Simulation summary

HSE06 hybrid DFT gives ScYS2I2 (Pmm2) a calculated E_g of 2.8 eV.
HSE06 hybrid DFT predicts that Sn4AgTe4I (I4/m) has a calculated E_g of 0.7 eV.
GGA-PBEsol predicts that Na2Au2Sn intermetallic (R-3m) has a calculated E_g of 0.0 eV.
DD-r2SCANH with spin-orbit coupling gives MoO3 (Pc) a calculated E_g of 4.0 eV. As measured, MoO3 (Pnma) has an optical gap of 3.1 eV (commercial sample, approximate, optical absorption edge).
r2SCAN meta-GGA gives the calcium titanium oxide CaTiO3 (R3c) a calculated E_g of 3.2 eV. As measured, CaTiO3 (perovskite, Pnma) has a band gap of 3.5 eV (approximate).
an optimally tuned hybrid with spin-orbit coupling gives Ba3TeO4Br2 (Amm2) a calculated E_g of 5.2 eV.
HSE06 hybrid DFT predicts that BN (Fm-3m) has a calculated E_g of 2.2 eV. In the lab, BN (phase not stated) shows a band gap of 6.0 eV (indirect).
r2SCAN meta-GGA predicts that GaAsO4 (I-42m) has a calculated E_g of 3.2 eV.
HSE06 hybrid DFT gives HCN (Imm2) a calculated E_g of 7.9 eV.
G0W0 with spin-orbit coupling gives calcite-type GaBO3 a calculated E_g of 7.3 eV.
HSE06 hybrid DFT gives GaAsH2Br2 (C222_1) a calculated E_g of 3.9 eV.
DD-r2SCANH with spin-orbit coupling predicts that the barium mercury oxide BaHgO2 (R-3m) has a calculated E_g of 5.2 eV.
HSE06 hybrid DFT predicts that monoclinic Ga2O3 has a calculated E_g of 4.2 eV. In experiments on it, the band gap is 4.9 eV (monoclinic).
HSE06 hybrid DFT gives CsTaNF3 (P-62m) a calculated E_g of 2.8 eV.
HSE06 hybrid DFT predicts that the vanadium molybdenum oxide V2MoO8 (Pmn2_1) has a calculated E_g of 2.0 eV.
HSE06 hybrid DFT predicts that LiBiS2 (I41/amd) has a calculated E_g of 1.1 eV.
DD-RSH-CAM with spin-orbit coupling gives Rb2TeI6 (Fm-3m) a calculated E_g of 2.0 eV. When Rb2TeI6 (P4/mnc) is measured, the optical gap is 1.46 eV (300 K, diffuse reflectance).
r2SCAN+rVV10 predicts that the hafnium tantalum lead telluride HfTaPb5Te (P4/nmm) has a calculated E_g of 0.0 eV.
HSE06 hybrid DFT gives K5AgBi2 intermetallic (R-3m) a calculated E_g of 0.8 eV.
HSE06 hybrid DFT predicts that the yttrium zirconium molybdenum oxide Y2ZrMoO8 (P4/nbm) has a calculated E_g of 3.5 eV.
r2SCAN+rVV10 gives the potassium lithium selenide KLi5Se3 (Imm2) a calculated E_g of 2.6 eV.
r2SCAN+rVV10 gives TiGe2SiO8 (C2) a calculated E_g of 4.7 eV.
r2SCAN meta-GGA predicts that the cesium silver sulfide CsAg3S8 (R-3m) has a calculated E_g of 1.7 eV.
HSE06 hybrid DFT predicts that Ca3CoC3N3 (P6_3/m) has a calculated E_g of 1.7 eV.
an optimally tuned hybrid with spin-orbit coupling predicts that the barium tin oxide BaSn2O3 (R-3m) has a calculated E_g of 1.7 eV.
r2SCAN+U+rVV10 gives the gallium chromium oxide GaCrO3 (R3c) a calculated E_g of 3.0 eV.
an optimally tuned hybrid gives LiBO2 (I-42d) a calculated E_g of 11.1 eV. Experiment gives LiBO2 (P21/c) an optical gap of 7.56 eV (vacuum-UV transmission cutoff).
HSE06 hybrid DFT gives the potassium gold phosphide KAu2P (P4/nmm) a calculated E_g of 0.5 eV.
HSE06 hybrid DFT gives Al2Ge2O7 (C2/m) a calculated E_g of 5.7 eV.
an optimally tuned hybrid with spin-orbit coupling gives ThTeO5 (C2/c) a calculated E_g of 4.8 eV.
HSE06 hybrid DFT gives beta-GeS2 a calculated E_g of 3.5 eV. When GeS2 (phase not stated) is measured, the band gap is 3.4 eV.
HSE06 hybrid DFT gives GaCaSiN3 (Cc) a calculated E_g of 4.8 eV.